Calculated properties

Compound	Symmetry	Case	Method	Remark	Result	measured
Mg$_{2}$Cd$_{5}$HgS$_{8}$	Fmm2, #42	-	HSE06	-	E$_{form}$ -0.88 eV/atom	-
MgZnO$_{2}$	P-4m2, #115	(100) surface plane, 14.6 Å film	r²SCAN	-	calculated minimum direct band gap 2.328 eV	MgZnO2 (alloy, P63mc): band gap 4.5 eV (film)
TiPdPb	F-43m	neutral Ti-on-Pd antisite, 24-atom cell	PBEsol	doubtful: the moment doesn't fit the electron count, so bands are partly filled on this k-mesh	cell spin magnetic moment 3.432 μB; maximum site-projected spin moment 1.028 μB	-
BeZn$_{3}$SeS$_{3}$	R3m, #160	-	PET-MAD-S 1.6 (machine-learned potential)	-	E$_{form}$ -1.02 eV/atom	-
Bi$_{5}$SbS$_{3}$Te$_{6}$	-	neutral sulfur vacancy (site 1 of 3) in a sheet, 30-atom cell	PBEsol	doubtful	CBM depth below vacuum 4.23 eV	-
MnNi$_{2}$Cu	I4/mmm, #139	(100) surface plane, 7.2 Å film	r²SCAN	-	E$_{vac}$ − E$_{F}$ 4.49 eV	-
α-SrSiO$_{3}$	-	silicon-site niobium (site 2 of 2), 1 in 6	r2SCAN0	doubtful	calculated largest energy gap near the Fermi level 3.449 eV	-
TiSn$_{4}$S$_{5}$Se$_{5}$	-	sulfur-site phosphorus (site 1 of 5) in a sheet, 1 in 10	LDA	doubtful	cell spin magnetic moment 0.020 μB; maximum site-projected spin moment 0.002 μB	-
Ta$_{3}$Mo$_{2}$	I4/mmm, #139	(110) surface plane, 6.8 Å film	HSE06	doubtful: it includes the strain energy of another functional's geometry	surface energy σ 2.92 J/m2	-
WMoS$_{2}$Se$_{2}$	Pmm2, #25	sulfur-site iodine (next to 1 Mo and 2 W), 1 in 8	r2SCAN+rVV10	-	substitutional energy 2.25 eV	-
SrCaSn	-	(110) film, about 11 Å thick	HSE06	-	calculated minimum direct band gap 1.010 eV	-
Sc$_{6}$PtSe$_{5}$	C2/m, #12	-	PBEsol	-	wavenumber of the lowest-lying optical phonon at the Brillouin zone centre (negative if imaginary) 84.78 cm^-1	-